mTASK predicts that K$_2$NaBi (F$\bar{4}$3m, no. 216) (constrained to the K$_2$NaSb lattice) has a calculated E$_g$ (direct) of 3.055 eV.

DFT (PBEsol) predicts that SrGaAlTe$_4$ (P4/nbm, no. 125) (constrained to the BaGaAlTe$_4$ lattice) has a calculated E$_g$ (direct) of 0.755 eV.

rSCAN gives plumbic oxide (PbO$_2$) (P4$_2$/mnm, no. 136) (constrained to the SnO$_2$ lattice) a calculated E$_g$ (direct) of 0.632 eV.

GLLB-SC gives ordered Mg$_{0.5}$Zn$_{0.5}$Se (P$\bar{4}$m2, no. 115) (pressure: 3 GPa) a calculated E$_g$ (direct) of 3.516 eV.

PBE0 gives Ba$_2$CN$_2$BrI (Cm, no. 8) (pressure: 3 GPa) a calculated E$_g$ (direct) of 5.799 eV.

DD-RSH-CAM gives ordered Mg$_{0.75}$Zn$_{0.25}$O (P4/nmm, no. 129) (under biaxial strain of -1.5% in the (001) plane) a calculated E$_g$ (direct) of 7.072 eV.

In the lab, BeO (wurtzite, P63mc) shows a band gap of 10.6 eV. PBEsol+D3(BJ) predicts that BeO (Pm-3n) has a calculated E$_g$ (direct) of 5.163 eV.

As measured, LiNb3O8 (P21/c) has a band gap of 3.71 eV (powder, diffuse reflectance). DFT (PBEsol) predicts that lithium triniobate (LiNb$_3$O$_8$) (Cm, no. 8) has a calculated E$_g$ (direct) of 2.460 eV.

HSE06 hybrid DFT predicts that Sr$_2$CaGaN$_3$ (P4/mmm, no. 123) has a calculated E$_g$ (direct) of 0.363 eV.

DFT-LDA predicts that BaPbC$_4$N$_4$S$_4$ (C2, no. 5) has a calculated E$_g$ (direct) of 2.801 eV.

r2SCAN meta-GGA gives ordered Mg$_{0.25}$Cd$_{0.5}$Zn$_{0.25}$S (R3m, no. 160) a calculated E$_g$ (direct) of 1.972 eV.

HSE06 hybrid DFT gives lutetium orthoaluminate (LuAlO$_3$) (Imma, no. 74) a calculated E$_g$ (direct) of 6.285 eV.